Simulation summary

Task: estimate the r2SCAN+rVV10 result for tetragonal Ag2NbO6Ta (space group P4/mmm, No. 123).
Answer: mixing enthalpy with respect to Pm-3m AgTaO3 and Pm-3m AgNbO3 0.340 meV per atom

Q: What does DFT-PBEsol give for Zr at the Ta position in tetragonal HfNTa (space group P4/nmm, No. 129) (1/8 substitution)?
A: The density of states within about 0.4 eV of the Fermi energy is 0.461 states/eV per atom.

Q: What does DFT (r2SCAN) give for Ti at the Bi position in orthorhombic Ba2BiInSe5 (space group Cmc21, No. 36) (with 25% titanium)?
A: The total magnetic moment per cell is 1 Bohr magnetons and the maximum local spin moment is 0.864 Bohr magnetons.

Q: What does hybrid DFT (HSE06) give for Pt3Pd7 (space group C2/m) (remark: doubtful: it includes the strain energy of another functional's geometry)?
A: The formation energy is -0.03 eV atom⁻¹.

Q: What does DFT (r2SCAN) give for Lu substituting for Th in CaLa2ThN4 (space group I4/mmm) (1 in 4)?
A: The theoretical largest eigenvalue gap in the neighborhood of the Fermi level is 0.618 eV and the theoretical ε(lowest unoccupied) − ε(highest occupied) is 0.000 eV.

Task: estimate the DFT-PBEsol result for alpha-Po(311) (5.0-Å-thick slab).
Answer: density of states within about 0.2 eV of the Fermi energy 0.712 states/eV per atom

Q: What does DFT (LDA) give for a neutral I-on-Te antisite in vacancy-ordered double perovskite Rb2TeI6 (space group P4/mnc) (36-atom cell)?
A: The total magnetic moment per cell is 1 Bohr magnetons and the maximum local spin moment is 0.343 Bohr magnetons.

Task: estimate the DFT (r2SCAN) result for tetragonal Al2GaInN4 (space group I-4, No. 82).
Answer: arithmetic mean of the Voigt and Reuss shear moduli 103.0 GPa, E_Hill 261.1 GPa, mixing enthalpy with respect to I-42m In3GaN4 and I-42m Al3GaN4 22.29 meV per atom, Hill-averaged Poisson ratio 0.268, hardness (Vickers, empirical estimate) 15.55 GPa and longitudinal sound speed in the polycrystalline material 7.917 km s⁻¹

Q: What does DFT (r2SCAN) give for triclinic Ag3AuHg4S4 (space group P-1, No. 2) (remark: doubtful)?
A: The directionally averaged hole effective mass (harmonic mean) is 0.495 m_0.

Task: estimate the hybrid DFT (HSE06) result for Si3C (space group P-3m1).
Answer: density of states within about 0.4 eV of the Fermi energy 0.117 states/eV per atom

Q: What does r2SCAN+rVV10 give for the (110) surface of TiAuAl (space group I4mm) (6.2 Å film)?
A: The density of states within about 0.2 eV of the Fermi energy is 0.812 states/eV per atom.

Q: What does SevenNet-0 (machine-learned potential) give for rhombohedral NaO6TaTi2 (space group R-3, No. 148)?
A: The bulk modulus B0 is 90 GPa.

Task: estimate the PBEsol+DMFT result for Sc3Co2Pd (space group P4/mmm).
Answer: maximum dynamically screened moment of a d shell in the paramagnetic state 0.330 Bohr magnetons and max. d-shell μ_inst 1.439 Bohr magnetons

Task: estimate the hybrid DFT (HSE06) result for tetragonal Au4Lu (space group I4/m, No. 87).
Answer: density of states within about 0.2 eV of the Fermi energy 0.222 states/eV per atom

Q: What does hybrid DFT (HSE06) give for orthorhombic CNNaS (space group Pnma, No. 62)?
A: The theoretical largest eigenvalue gap in the neighborhood of the Fermi level is 5.371 eV and the theoretical ε(lowest unoccupied) − ε(highest occupied) is 5.371 eV.

Task: estimate the hybrid DFT (HSE06) result for Te at the Ti position in antiferrodistortive O3SrTi (1/8 substitution).
Answer: theoretical largest eigenvalue gap in the neighborhood of the Fermi level 1.328 eV and theoretical ε(lowest unoccupied) − ε(highest occupied) 1.052 eV
Experiment gives undoped O3SrTi (perovskite, I4/mcm) a band gap of 3.26 eV (single crystal, 3 K, optical absorption).